Calculated properties

trigonal ordered Ge$_{0.625}$Si$_{0.375}$ [P3m1], -3.6% uniaxial strain along [0001] by Tersoff (force field) (remark: without LO-TO splitting) → highest zone-center phonon 511 cm-1
rock salt potassium chloride [Fm$\bar{3}$m], at 3 GPa by r²SCAN → lattice constant a 6.051 Å, density 2.235 g/cm³, mean distance to the nearest neighbour 3.026 Å, shortest distance from Cl to its first shell of neighbours 3.026 Å, longest distance from Cl to its first shell of neighbours 3.026 Å, change in volume -10.92 % [experiment: KCl (Fm-3m) at ambient pressure: a = 6.28 Å (298 K, x-ray diffraction), density = 1.98 g/cm³ (specific gravity)]
rosiaite-type strontium metaantimonate, -1.2% biaxial strain in the (0001) plane by PBE → lattice constant a 5.289 Å, lattice constant c 5.525 Å, density 5.299 g/cm³, mean distance to the nearest neighbour 2.075 Å, shortest distance from Sb to its first shell of neighbours 2.013 Å, longest distance from Sb to its first shell of neighbours 2.013 Å [experiment: unstrained SrSb2O6 (P-31m): a = 5.272, c = 5.366 Å]
monoclinic K$_{5}$RbBr$_{6}$ [C2/m] by PBEsol → volume 36 Å³/atom
cubic cuprous oxide [Pn$\bar{3}$m], +2% biaxial strain in the (111) plane by PBE+D3(BJ) (remark: doubtful: it includes the strain energy of another functional's geometry) → energy relative to the unstrained cell 1.575 meV/atom
trigonal In$_{2}$LaN$_{3}$ [P$\bar{3}$m1] by PBE (remark: doubtful: the gap is so narrow that the bands may be inverted) → hole mass (harmonic mean over directions) 0.656 m_e
IrNi2Si6 [I4/mmm] by PBE → formation energy -0.4 eV/atom
Hf2ZrCN2 [P3m1] by TPSS (remark: doubtful: it includes the strain energy of another functional's geometry) → formation energy -1.6 eV/atom
fcc ruthenium by GFN1-xTB (tight binding) → longitudinal speed of sound in a polycrystal 5.880 km/s, transverse speed of sound in a polycrystal 3.536 km/s, elastic Debye temperature 482.4 K [experiment: Ru (P63/mmc): longitudinal speed of sound = 6.534 km/s (298 K), Debye temperature = 555 K (compiled low-temperature limit); Ru (hcp, P63/mmc): transverse speed of sound = 3740 m/s]
Ru5Si3 [Pbam], -2.4% uniaxial strain along [001] by LDA → calculated band gap 0.0 eV
hexagonal NbHfN$_{2}$ [P$\bar{6}$m2] by SevenNet-0 (machine-learned potential) → shear modulus (Hill average) 95.71 GPa, Young's modulus (Hill average) 258.8 GPa, elastic constant C11 368.5 GPa, elastic constant C12 231.2 GPa, elastic constant C13 231.4 GPa, elastic constant C33 541.1 GPa
hexagonal molybdenum phosphide, +1.6% uniaxial strain along [0001] by PBEsol → mean transverse strain -0.511 %
orthorhombic ZrHf$_{2}$Se$_{6}$ [Immm] by WC → density of states at the Fermi level 0.269 states/eV per atom
cubic ordered AlAs$_{0.5}$P$_{0.5}$ [F$\bar{4}$3m] by PET-OMAD-S (machine-learned potential) → shear modulus (Hill average) 38.73 GPa, Young's modulus (Hill average) 99.26 GPa, elastic constant C11 109.9 GPa, elastic constant C12 58.51 GPa, elastic constant C44 51.01 GPa, Poisson's ratio (Hill average) 0.281
tetragonal ZnNiMn$_{2}$ [P4/mmm], +2% uniaxial strain along [100] by PBEsol → density of states within about 0.2 eV of the Fermi level 0.724 states/eV per atom, mean Fermi velocity 3.308 10⁵ m/s, spin polarisation near the Fermi level -44.43 %, largest spin moment on one atom 3.338 μB, energy relative to the unstrained cell 0.515 meV/atom, uniaxial stress, positive in tension 0.680 GPa
trigonal RuCuAg [P3m1], on the lattice of AgCuAl by LAK → density of states within about 0.2 eV of the Fermi level 0.910 states/eV per atom, mean Fermi velocity 3.744 10⁵ m/s
rhombohedral MoWTaN$_{3}$ [R3], +1.5% biaxial strain in the (0001) plane by r²SCAN → strain normal to the (0001) plane -0.884 %
hexagonal WHfN$_{2}$ [P$\bar{6}$m2] by LAK → density of states within about 0.2 eV of the Fermi level 0.184 states/eV per atom, mean Fermi velocity 2.774 10⁵ m/s
orthorhombic Hf$_{3}$N$_{2}$O$_{3}$ [Cmcm], at 6 GPa by rSCAN → hole mass (harmonic mean over directions) 1.000 m_e
rhombohedral ordered Ga$_{0.5}$Al$_{0.5}$As$_{0.5}$Sb$_{0.5}$ [R3m], -2% biaxial strain in the (10-10) plane by PBE (remark: without LO-TO splitting) → highest zone-center phonon 327 cm-1
tetragonal InAg [P4/mmm], +3% biaxial strain in the (110) plane by r²SCAN → lattice constant a 3.080 Å, lattice constant c 4.423 Å, density 8.831 g/cm³, mean distance to the nearest neighbour 3.054 Å, shortest distance from In to its first shell of neighbours 3.054 Å, longest distance from In to its first shell of neighbours 3.153 Å
hcp cadmium by r²SCAN → volume 22 Å³/atom [experiment: volume = 21.59 Å³/atom (diffraction)]
cubic HfMg$_{4}$N$_{4}$ [P$\bar{4}$3m] by PET-OMAD-S (machine-learned potential) → lowest optical phonon at the zone centre (negative if imaginary) 196.1 cm⁻¹
trigonal PbGe$_{7}$ [P3m1] by PBEsol → volume 25 Å³/atom